| formula | space group | system | observed | functional | remark | result |
|---|---|---|---|---|---|---|
| CuZr | Pm-3m | - | - | DFT-PBEsol | - | density of states within about 0.2 eV of the Fermi energy 1.347 states/eV per atom; ⟨v_F⟩ 3.073 10⁵ m/s |
| Nb6NiAu | Pm-3, #200 | - | - | DFT (LDA) | - | density of states within about 0.2 eV of the Fermi energy 1.328 states/eV per atom |
| Mn23C6 | Fm-3m, #225 | pressurized to 1.5 GPa | Mn23C6 (Fm-3m) at ambient pressure: density 7.53 g/cm³ (X-ray density); Mn23C6 (complex fcc, Fm-3m) at ambient pressure: a = 10.585 Å | DFT-PBEsol | doubtful | lattice parameter a 10.22 Å; theoretical density 8.302 g/cm³; average nearest-neighbor distance 2.066 Å |
| Pb2Zn2SeTe3 | P-4m2, #115 | - | - | DFT-HSE06 | - | photon energy at which the absorption coefficient reaches 10 μm⁻¹ 1.859 eV; reflectance at 589 nm 29.54 %; 589 nm refractive index 3.301; optical constant k at λ = 589 nm 0.490; 193 nm refractive index 1.501; optical constant k at λ = 193 nm 1.952 |
| ZnSn3O4 | P4mm, #99 | - | - | rev-vdW-DF2 | - | calculated VBM–CBM gap 1.2 eV |
| AuCu2Li | I-4m2, #119 | keeping the AuCu2Mg lattice | - | DFT (LDA) | - | calculated VBM–CBM gap 0.0 eV |
| Ta11Mo | Immm | - | - | DFT-r2SCAN | - | theoretical density 16.20 g/cm³; average nearest-neighbor distance 2.819 Å; lattice parameter a 4.643 Å; length of lattice vector b 6.588 Å; c 13.98 Å; mean first-shell distance at the Ta site 2.946 Å |
| Mn2Rh3Sb | P-3m1, #164 | under biaxial strain of +3% in the (0001) plane | - | DFT-PBEsol | - | average volume per atom 15 Å^3/atom |
| Zr2N2O | C2/m, #12 | under biaxial strain of +3% in the (100) plane | - | DFT-r2SCAN | - | lattice parameter a 13.18 Å; length of lattice vector b 3.396 Å; c 8.485 Å; theoretical density 6.029 g/cm³; average nearest-neighbor distance 2.148 Å; d_min(O–first shell) 2.184 Å |
| C10H4F2O2Se | Pnma | - | - | rVV10 | - | effective mass of electrons 2.28 mₑ |
| ScAlTe3 | Cmc21, #36 | - | - | GW (G0W0 from HSE06) | - | calculated minimum direct energy gap 1.870 eV |
| YGaBr6 | Fm-3m, #225 | - | - | revPBE0 | - | average volume per atom 38 Å^3/atom |
| Ni2Mn | P-3m1, #164 | - | - | MEAM (force field) | not the ground state; doubtful | bulk modulus 174 GPa |
| In3Y4BN8 | P3m1 | at 2.5 GPa | - | DFT-HSE06 | - | lattice parameter a 3.607 Å; c 21.99 Å; theoretical density 5.516 g/cm³; average nearest-neighbor distance 2.077 Å; d_min(In–first shell) 2.132 Å; maximum distance from In to its first-shell neighbors 2.343 Å |
| InNbS3 | P21/m, #11 | keeping the AuNbS3 lattice | - | HSE06+D3(BJ) | - | calculated VBM–CBM gap 0.0 eV |
| BiAs3Te6 | P21/m, #11 | - | - | DFT-PBEsol | - | average volume per atom 31 Å^3/atom |
| ScHfAu4Si2 | Amm2 | on the lattice of ScHfPt4Si2 | - | r²SCAN+rVV10 | - | calculated VBM–CBM gap 0.0 eV |
| CsY2TlTe4 | P-6m2, #187 | under biaxial strain of +2.4% in the (0001) plane | - | DFT-HSE06 | - | calculated minimum direct energy gap 2.611 eV; reciprocal of the direction-averaged inverse hole effective mass 0.587 mₑ; energy relative to the unstrained structure 7.144 meV per atom; avg. in-plane stress (+ = tension) 1.271 GPa |
| Zn4TaNbO9 | P3c1, #158 | - | - | DFT-PBEsol | - | effective mass of electrons 0.57 mₑ |
| A-type Gd2O3 | - | under +5.4% shear between [11-20] and [1-100] | - | DFT-r2SCAN | - | magnetic moment 2.8 μB/atom |
| Ru3GaGe2 | P-6m2 | - | - | PET-OMAD-S (machine-learned potential) | - | total energy with respect to the P6/mmm configuration with 60% unlike-atom pairs 72.46 meV per atom |
| HgSe | I4/mmm, #139 | - | HgSe (F-43m): volume 28.15 Å³/atom (diffraction) | DFT-r2SCAN | doubtful: it relaxed to a cell whose proportions differ from the given one's by over 8% | average volume per atom 26 Å^3/atom |
| LaLuP2 | P4/mmm, #123 | P2/m configuration, 67% heteroatomic pairs | - | DFT-r2SCAN | - | calculated VBM–CBM gap 0.0 eV |
| Y2Ga4ScAlN8 | Amm2, #38 | uniaxial [001] strain of -2% | - | DFT-r2SCAN | - | calculated VBM–CBM gap 1.8 eV |
| ErSb2O4Cl | P4/mmm | - | - | DFT-PBEsol | - | formation enthalpy -2.1 eV atom⁻¹ |
| RhNiZnGa | F-43m | +3.6% biaxial strain in the (110) plane, other dimensions held | - | DFT-PBEsol | - | density of states within about 0.2 eV of the Fermi energy 0.533 states/eV per atom; ⟨v_F⟩ 4.404 10⁵ m/s; energy relative to the unstrained structure 38.20 meV per atom; avg. in-plane stress (+ = tension) 12.33 GPa |
| SrTaNO2 | Ima2, #46 | under biaxial strain of -3% in the (001) plane | unstrained SrTaNO2 (tetragonal perovskite, I4/mcm): band gap 2.1 eV (powder, diffuse reflectance) | CAM-B3LYP | - | calculated VBM–CBM gap 4.6 eV |
| CH3F2NOS | P-1 | -2% biaxial strain in the (100) plane | - | rVV10 | - | energy relative to the unstrained structure 0.534 meV per atom; avg. in-plane stress (+ = tension) -0.397 GPa |
| KFeHf2O6 | Amm2, #38 | - | - | DFT-PBEsol | not the ground state | maximum spin magnetic moment on a single atom 3.891 Bohr magnetons |
| La2TbAg | P4/mmm | - | - | DFT-PBEsol | - | formation enthalpy -0.1 eV atom⁻¹ |
| Nb4CoPt3Al4 | Pm | -2.4% uniaxial strain along [010] | - | DFT-r2SCAN | - | density of states within about 0.4 eV of the Fermi energy 0.541 states/eV per atom; energy relative to the unstrained structure 2.387 meV per atom; σ (uniaxial, tension positive) -1.984 GPa |
| WMo2Te6 | C2/m, #12 | under biaxial strain of +1.2% in the (001) plane | - | rVV10 | - | average volume per atom 27 Å^3/atom |